- Ba₄Te₃Se (space group No. 221): PBE+D4 calculated band-gap energy 1.65 eV
- beta-SiC, (110) surface plane, 6.2-Å-thick slab passivated with hydrogen: PBE0@PBE calculated band-gap energy 4.08 eV [lab value: bulk SiC (β (cubic, diamond-type), F-43m): band gap 2.2 eV]
- HfLi₈O₆ (space group No. 148): r²SCAN calculated band-gap energy 5.80 eV
- Ga₂TeSe (space group No. 160): LDA calculated band-gap energy 0.23 eV [lab value: GaTe0.5Se0.5 (alloy, monoclinic, C2/m): band gap 1.8 eV (nanostructure, photoluminescence)]
- ZrNBr (space group No. 166): LDA calculated band-gap energy 1.37 eV
- Cr2Al, (110) film, about 8 Å thick, with Si for the outermost Al: GGA-PBEsol calculated band-gap energy 0.00 eV
- Co₃Rh₂Ir (space group No. 1): r²SCAN calculated band-gap energy 0.00 eV
- NbTaLi₂O₆ (space group No. 146): revPBE calculated band-gap energy 3.42 eV
- MoWTa, film with its surfaces parallel to the (100) planes, ca. 8 Å thick, in the ordered crystal's own setting, outermost Mo sites occupied by Nb: GGA-PBEsol calculated band-gap energy 0.00 eV
- Ge, (111) surface plane, 16.6-Å-thick slab passivated with hydrogen: HSE06 calculated band-gap energy 0.84 eV
- LaY3Al4O12 (space group Im-3m): r2SCAN+D3(BJ)-ATM calculated band-gap energy 3.56 eV
- KSbS₂ (space group No. 15): r²SCAN calculated band-gap energy 1.78 eV [lab value: band gap 1.67 eV (polycrystal, 300 K, database entry flagged as not calculated)]
- SnZrS₄ (space group No. 10), isolated sheet, 2 layers thick: PBE+D3(BJ) calculated band-gap energy 0.22 eV
- PbCdSe2 (space group Pmn21), (100) surface, 4.0 Å film: HSE06@PBE calculated band-gap energy 1.57 eV
- Zn₃SSeTe (space group No. 156), (11-20) surface plane, film 8.2 angstroms in thickness: PBE0@PBE calculated band-gap energy 3.33 eV
- Al₂PSb (space group No. 156): HSE06@PBE calculated band-gap energy 0.89 eV